bond-order (force field) gives ZnTe (F-43m) a volume of 27.4 Å³ per atom. As measured, it has a volume of 28.08 Å³/atom (diffraction). RPBE gives the (110) zinc-blende GaP surface (11.5 Å thin film) (remark: doubtful: it includes the strain energy of another functional's geometry) a surface energy of 0.66 J/m². When the (110) surface of GaP (F-43m) is measured, the surface energy is 0.94 J/m² ((110) face, fracture energy, fracture experiments). optB88-vdW predicts that a (110)-cut slab of silver selenide AgSe (t ≈ 10 Å, outermost Se atoms replaced with Br) has a calculated band gap of 0.00 eV. LAK gives a substitutional N dopant in 2H-Si (25% N doping, -1.5% biaxial strain in the (0001) plane) a calculated gap between filled and empty levels of 0.000 eV.